Calculated properties

Crystal  Symmetry  Case  Method  Remark  Result  experiment
NiInSi  I4mm  -  rev-vdW-DF2  -  formation energy per atom 0.0 eV per atom  -
LaTiO₂S  P4/mmm  -  LAK  -  density of electronic states g(E) within roughly 0.2 eV on either side of the Fermi level 0.379 states/eV per atom  -
Si₂C₃  I4̄m2  [001] axis strained uniaxially by -2.4%  DFT-PBEsol  -  atomic volume 9 Å3/atom  -
FeNiTi2O6  R3  -2% biaxial strain in the (0001) plane  DFT-PBE  -  total magnetic moment per atom 0.6 Bohr magnetons per atom  -
ZnS  P6₃mc  biaxial ε∥ = -1.6%, (0001) plane  DFT-r2SCAN  -  electron effective mass m* 0.20 m_e  unstrained ZnS (phase not stated): electron mass 0.28 m_e (at Γ)
NbSSe  P6̄m2  P6̄m2 ordering, 30% unlike pairs  DFT-PBE  doubtful  density of electronic states g(E) within roughly 0.4 eV on either side of the Fermi level 0.696 states/eV per atom  -
K₄AgAuP₂  Cm  -  DFT-PBEsol  -  atomic volume 27 Å3/atom  -
TiSe₂  P4₂/nmc  -  DFT (LDA)  -  atomic volume 20 Å3/atom  TiSe2 (P-3m1): volume 21.60 Å³/atom (diffraction)
Pd₃Ag₃Sn₂  Pmm2  biaxial ε∥ = -2.4%, (100) plane  rSCAN  doubtful  energy relative to the unstrained structure 11.08 meV/atom  -
Ca2Sc2CAs2  P-6m2  +3.6% uniaxial strain along [0001]  DFT-PBEsol  -  energy relative to the unstrained structure 8.370 meV/atom; uniaxial normal stress (compression negative) 3.280 GPa  -
InNaS  Pma2  -  rVV10  -  crystallographic density Dx 3.383 g/cm^3; average distance from each atom to its closest neighbor 2.640 Å; unit cell dimension a 7.727 Å; b 4.306 Å; c 10.02 Å; ⟨d⟩ from the Na site to its 2 NNs 2.769 Å  -
cubic RbCdF₃  -  under +1.5% shear between [001] and [110]  DFT-PBEsol  doubtful  orientationally averaged effective hole mass (harmonic average) 1.017 m_e  -
Fe₂PtNi₉  P4/mmm  +2% axial strain along [100] at fixed cross-section  DFT (LDA)  -  density of electronic states g(E) within roughly 0.4 eV on either side of the Fermi level 1.153 states/eV per atom; degree of spin polarisation around EF -51.99 %; maximum atom-resolved spin moment 2.800 μB  -
Sn2Si3Ge5  I-4m2  -2.4% uniaxial strain along [110]  GFN1-xTB (tight binding)  -  energy relative to the unstrained structure 2.865 meV/atom; uniaxial normal stress (compression negative) -1.493 GPa  -
TiAlCo₄  F4̄3m  -  MACE-MPA-0 (machine-learned potential)  -  wavenumber of the lowest-lying optical phonon at the Brillouin zone centre (negative if imaginary) 46.80 cm-1  -
Mg₆ZnO₇  R3̄m  biaxial ε∥ = -0.5%, (112̄0) plane  DFT-PBE  -  orientationally averaged effective hole mass (harmonic average) 1.792 m_e; energy relative to the unstrained structure 0.632 meV/atom; mean in-plane stress σ∥ (positive = tensile) -1.799 GPa  -